Formula  Symmetry  System  Functional  Result  experiment
BaMg2Ag4  I4/mmm  -  WC  reflectance at 589 nm 70.26 %; index of refraction at 589 nm 1.386; k (589 nm) 3.599; index of refraction at 193 nm 0.872; k (193 nm) 1.323  -
C6H14Cl4CoAs2  P2_1/c  -  SCAN+rVV10  total magnetic moment per atom 0.11 μB/atom  -
Cs2CrBr6 (cesium chromium bromide)  Fm-3m  +3% [110] uniaxial strain  DFT (PBEsol)  calculated VBM–CBM gap 0.00 eV  -
intermetallic NiPt  Amm2  -  r2SCAN meta-GGA  total magnetic moment per atom 0.64 μB/atom  Ni0.5Pt0.5 (alloy, Fm-3m): saturation moment per atom 0.22 μB (average moment per atom)
Sr3Mg2Sb4  C2/m  -  r2SCAN meta-GGA  formation energy from the elements -1.00 eV atom⁻¹  -
B3 In1 N4  Imm2  -  r2SCAN+D3(BJ)  crystal density 3.716 g/cc; mean nearest-neighbor separation 1.521 Å; lattice parameter a 2.681 Å; unit-cell edge length b 13.28 Å; cell parameter along the c axis 5.102 Å; avg. NN distance at the In site (3 neighbors) 1.878 Å  -
Cu1 Ir1 Mo4 Ta1 W1  Pmm2  (010)-plane biaxial strain: +2%  MACE-MPA-0 (machine-learned potential)  average volume per atom 15.9 Å³ per atom  -
Pb3CdSe4 (lead cadmium selenide)  P4/mmm  (100)-plane biaxial strain: -1%  r2SCAN meta-GGA  cell parameter along the c axis 11.97 Å; crystal density 7.862 g/cc; mean nearest-neighbor separation 2.901 Å; minimum first-shell coordination distance d_min of Cd 2.800 Å; distance from Cd to its farthest first-shell neighbor 3.044 Å; strain along the (100) plane normal 0.792 %  -